compound, space group, case, method, remark, result, observed
HfZrCu2SnSiP2, P-4m2, 2 + 2 superlattice, DFT (r2SCAN), -, E_f -0.60 eV/atom, -
Cu2AlGaTe4 (copper aluminum gallium telluride), I-4, 1 + 1 superlattice, DFT (r2SCAN), -, orientationally averaged effective hole mass (harmonic average) 0.247 m₀, -
NiO (nickel oxide), P4_2/mmc, -, MACE-MPA-0 (machine-learned potential), -, shear modulus (VRH average) 27.09 GPa; E_Hill 73.22 GPa; single-crystal elastic constant C11 102.5 GPa; single-crystal elastic constant C12 65.03 GPa; single-crystal elastic constant C13 26.88 GPa; single-crystal elastic constant C33 356.8 GPa, "NiO (Fm-3m): shear modulus 90.77 GPa (single crystal, 298 K), Young's modulus 220 GPa (298 K, fully dense)"
ordered Mg0.5Zn0.5S, P3m1, 1 + 1 superlattice, WC, -, Debye temperature ΘD from the average sound velocity 323.0 K, -
chalcopyrite SnZnAs2, -, -, hybrid DFT (HSE06), -, density 5.445 g/cm³; mean nearest-neighbour distance 2.516 Å; lattice parameter a 5.880 Å; length of lattice vector c 11.78 Å; mean bond length at the As site for 4-fold coordination 2.549 Å, "density 5.53 g/cm³ (298 K, pycnometry), a = 5.851, c = 11.704 Å (chalcopyrite, 298 K)"
Rb2AgP (rubidium silver phosphide), Cmcm, -, hybrid DFT (HSE06), -, theoretical band gap 1.84 eV, -
Sr2OTe, P4/nmm, -, AM05, -, theoretical band gap 1.97 eV, -
SnGa2Al2Ca2Ge, Cmmm, 1 + 1 superlattice, DFT (r2SCAN), -, volume 21.0 Å^3/atom, -
ordered Ta0.5Nb0.5N, Pmm2, 2 + 2 superlattice, SevenNet-0 (machine-learned potential), -, volume 11.7 Å^3/atom, -
intermetallic PdAu, P-3m1, 3 + 3 superlattice, DFT (r2SCAN), -, density of states within about 0.4 eV of the Fermi energy 0.740 states/eV per atom, -
Ti3Si (titanium silicide), Pmmn, -, DFT (r2SCAN), -, E_f -0.49 eV/atom, -
ErGdB3C2, Amm2, 1 + 1 superlattice, mBEEF, -, density of states within about 0.4 eV of the Fermi energy 0.607 states/eV per atom; spin polarisation near the Fermi level -56.00 %; max. atomic spin moment ms 6.919 μ_B, -
MnNiN, P21212, 2 + 2 superlattice, MGGAC, -, density of states within about 0.4 eV of the Fermi energy 0.528 states/eV per atom; spin polarisation near the Fermi level 9.18 %; max. atomic spin moment ms 2.694 μ_B, -
GaAlSSe2, Pmm2, 2 + 2 superlattice, DFT (r2SCAN), -, E_f -0.88 eV/atom, -
intermetallic Sr4RhAu, P4/mmm, 1 + 1 superlattice, WC, doubtful: it includes the strain energy of another functional's geometry, E_f -0.34 eV/atom, -
ordered Ba0.5Ca0.5Si2, P6/mmm, 2 + 2 superlattice, DFT (r2SCAN), -, density of states within about 0.4 eV of the Fermi energy 0.473 states/eV per atom, -
intermetallic CrNi4, I4/m, -, DFT-PBEsol, -, density of states within about 0.4 eV of the Fermi energy 1.348 states/eV per atom, -
La2SeSF2, P2_1/m, 2 + 2 superlattice, DFT (r2SCAN), -, volume 19.8 Å^3/atom, -
intermetallic YScAu2Cd2, P4mm, 2 + 2 superlattice, DFT-PBEsol, -, volume 20.3 Å^3/atom, -
NbB2 (niobium boride), R-3m, -, hybrid DFT (HSE06), -, theoretical band gap 0.00 eV, "NbB2 (P6/mmm): band gap 0 eV (a metal, no gap)"
Zr2CN, P4/mmm, 1 + 1 superlattice, PET-MAD-S 1.6 (machine-learned potential), -, volume 12.6 Å^3/atom, -
AgCuTh2As2O2, P-4m2, -, DFT (r2SCAN), -, density of states within about 0.4 eV of the Fermi energy 0.029 states/eV per atom, -
Mo2RuPtSi2 (molybdenum ruthenium platinum silicide), P2_1/c, 2 + 2 superlattice, DFT (r2SCAN), -, theoretical band gap 0.00 eV, -
Pd3Ag2Sb, Cmmm, -, DFT (r2SCAN), -, density of states within about 0.4 eV of the Fermi energy 0.385 states/eV per atom, -